Experimentally, AgGaS2 (I-42d) has a band gap of 2.67 eV (powder, UV-visible diffuse reflectance). DD-r2SCANH with spin-orbit coupling gives tetragonal AgGaS2 (on the r2SCAN structure) a calculated electronic band gap of 2.61 eV.

vdW-DF3-opt2 predicts that BiMnO3 in C2/c (remark: the same as without the splitting, since it is a metal in vdW-DF3-opt2) has an ω_max(Γ) with LO-TO splitting of 523 cm-1.

As measured, CoS2 (Pa-3) has a = 5.523 Å (pyrite). LDA predicts that cubic CoS2 in No. 205 has a length of lattice vector a of 5.340 angstrom.

r2SCAN gives pseudo-hollandite TlCr5Se8 a calculated smallest direct band-gap energy E_g,dir of 0.65 eV.

When GdN (Fm-3m) is measured, the formation enthalpy is -331 kJ/mol (rock salt). r2SCAN+D4 gives cubic GdN in No. 225 a ΔE_f of -1.86 eV atom⁻¹.

Measurements on CdTeO3 (phase not stated) find a formation enthalpy of -645.6 kJ/mol, or -1.338 eV/atom (crystalline). MS2 gives beta-CdTeO3 in No. 62 a ΔE_f of -1.16 eV atom⁻¹.

When LaS (Fm-3m) is measured, the volume is 25.08 Å³/atom (diffraction). r2SCAN+D4 gives rock-salt LaS in No. 225 a cell volume per atom of 25.3 Å³ per atom.

r2SCAN-L gives monoclinic CuF2 in No. 14 (remark: in its own antiferromagnetic order) a total magnetic moment per atom of 0.00 μB/atom.

In experiments on MnPtGa (P63/mmc), the volume is 15.08 Å³/atom (diffraction). vdW-DF3-opt2 gives Ni2In-type MnPtGa a cell volume per atom of 14.7 Å³ per atom.

r2SCAN gives tetragonal CsAuCl3 perovskite in No. 139 a calculated electronic band gap of 0.80 eV.

revPBE predicts that cubic Ba2NiWO6 in No. 225 (remark: in its own antiferromagnetic order) has a total magnetic moment per atom of 0.00 μB/atom.

B3LYP gives Ba2HgS5 in Pnma a ΔE_f of -1.31 eV atom⁻¹.

revPBE+D3 predicts that monoclinic CeMoO4Cl in No. 7 has a calculated smallest direct band-gap energy E_g,dir of 0.11 eV.

Experiment gives BeSO4 (I-4) a formation enthalpy of -281 kcal/mol (298 K). BEEF-vdW, with its ensemble's spread predicts that alpha-BeSO4 has a ΔE_f of -1.79 eV atom⁻¹.

When PdGe (Pnma) is measured, a = 5.782, b = 3.481, c = 6.259 Å (on the paper's own axes). LAK gives MnP-type PdGe a length of lattice vector a of 5.903 angstrom, a lattice parameter b of 3.565 angstrom and a cell parameter along the c axis of 6.495 angstrom.

When CdSb (Pbca) is measured, a = 6.47 Å (300 K, on the paper's own axes). LDA predicts that orthorhombic CdSb in No. 61 has a length of lattice vector a of 6.378 angstrom, a lattice parameter b of 8.139 angstrom and a cell parameter along the c axis of 8.447 angstrom.

Measurements on NdPO4 (P21/c) find b = 6.95 Å (diffraction, on the paper's own axes). revPBE predicts that monoclinic NdPO4 has a length of lattice vector a of 6.490 angstrom, a lattice parameter b of 7.112 angstrom, a cell parameter along the c axis of 8.273 angstrom and a beta of 125.41 degrees.

r2SCAN predicts that A15 Nb3Au has a cohesive energy E_coh of 5.78 eV atom⁻¹.

Experimentally, Tl2SnS3 (C2/m) has a band gap of 1.44 eV (monoclinic). HSE06 predicts that monoclinic Tl2SnS3 in No. 12 has a calculated electronic band gap of 1.70 eV.

In the lab, VIr (Cmmm) shows a volume of 13.67 Å³/atom (diffraction). MACE-MPA-0 (a learned potential that was trained on PBE), at its own relaxed structure and not DFT's predicts that alpha-VIr has a cell volume per atom of 13.7 Å³ per atom.

In experiments on RhAs3 (Im-3), the volume is 18.86 Å³/atom (diffraction). B3LYP gives RhAs3 in Im-3 a cell volume per atom of 19.9 Å³ per atom.

PBEsol predicts that rutile-type NiF2 (remark: in its own antiferromagnetic order) has a total magnetic moment per atom of 0.00 μB/atom.

When ZnSe (F-43m) is measured, the formation enthalpy is -170.3 kJ/mol. OFR2 predicts that cubic ZnSe has a ΔE_f of -0.75 eV atom⁻¹.

HSE06+D3 gives scheelite HfGeO4 a ΔE_f of -2.76 eV atom⁻¹.